DFT results

compound & space group & case & theory & remark & result & measured \\
\hline
Sn$_2$Si$_4$C$_3$Ge$_3$ & No. 8 & +1.2% (010) biaxial strain & GGA-PBEsol & doubtful & mean density of states in a window of roughly ±0.4 eV centred on E$_F$ 0.194 states/eV per atom & - \\
lanthanum scandate (LaScO$_3$) & No. 156 & - & GGA-PBE & - & conduction-band effective mass 0.98 mₑ & - \\
Zr$_3$Si$_3$N$_8$ & No. 174 & lattice parameters set to Ge$_3$Si$_3$N$_8$ values & HSE & - & calculated minimum direct energy gap 2.020 eV & - \\
TaNbO$_5$ & No. 6 & under an applied pressure of 6 GPa & GGA-PBEsol & - & calculated electronic band gap 2.06 eV & - \\
yttrium niobate (YNbO$_4$) & No. 65 & under an applied pressure of 1.5 GPa & GGA-PBEsol & - & volume per atom 13.0 Å³/atom & YNbO4 (C2/c) at ambient pressure: volume = 12.22 Å³/atom (diffraction) \\
ThZnSe3 & Cmcm, no. 63 & - & HSE & - & calculated electronic band gap 1.60 eV & - \\
Li3AsO4 & Pmn21 & - & optB88-vdW & - & conduction-band effective mass 0.62 mₑ & - \\
half-Heusler ScPtSb & - & - & MACE-MPA-0 (machine-learned potential) & - & frequency of the lowest Γ-point optical mode (negative values denote imaginary frequencies) 145.1 cm-1 & - \\